With DFT (r2SCAN), we obtain for tetragonal TiZn₂Si (titanium zinc silicide) [P4/mmm] (remark: without LO-TO splitting) a top optical phonon of 338 cm-1.
With DFT (r2SCAN), we obtain for tetragonal intermetallic Co₂NiAl [P4/mmm] (at 6 GPa) a density of states within about 0.2 eV of the Fermi level of 0.634 states/eV per atom, a mean Fermi velocity of 2.601 10⁵ m/s, a spin polarisation near the Fermi level of -66.56 % and a largest spin moment on one atom of 1.652 μB.
With DFT (r2SCAN), we obtain for VCr2Rh9 [P-3m1] a net moment of 0.28 μB/atom.
Calculations on Zn4SeSPo2 [I-4] (+3% uniaxial strain along [110]) with hybrid DFT (HSE06) yield a volume of 26.6 Å³/atom.
Calculations on monoclinic PbNa₂GeSe₄ [Cm] with DFT (r2SCAN) yield an energy of formation of -0.82 eV/atom.
Calculations on rhombohedral ordered Cd₀.₇₅Mg₀.₂₅S₀.₅Te₀.₅ [R3m] with DFT (r2SCAN) yield a mean electron mass of 0.14 m_e.
Calculations on chalcopyrite silver aluminium sulfide (+1% uniaxial strain along [001]) with PET-OMAD-S (machine-learned potential) yield a volume of 20.7 Å³/atom. As measured, unstrained AgAlS2 (I-42d) has a volume of 20.80 Å³/atom (diffraction).
Calculations on triclinic ordered Ta₀.₅Nb₀.₅As₀.₅P₁.₅ [P1] with rev-vdW-DF2 yield a theoretical band gap of 0.00 eV.
Calculations on tetragonal intermetallic RuCuAl [I4mm] with hybrid DFT (HSE06) yield a volume of 13.1 Å³/atom.
Calculations on Pt5Sn [C2/m] with hybrid DFT (HSE06) yield an elastic Debye temperature of 203.6 K.
Calculations on trigonal Mg₂HgZn₃Se₆ (magnesium mercury zinc selenide) [P3m1] with DFT (r2SCAN) yield a hole mass (harmonic mean over directions) of 0.365 m_e.
With DFT-PBEsol, we obtain for tetragonal ordered Mg₀.₂Cd₀.₄Zn₀.₄Se [I4̄m2] an energy of formation of -0.72 eV/atom.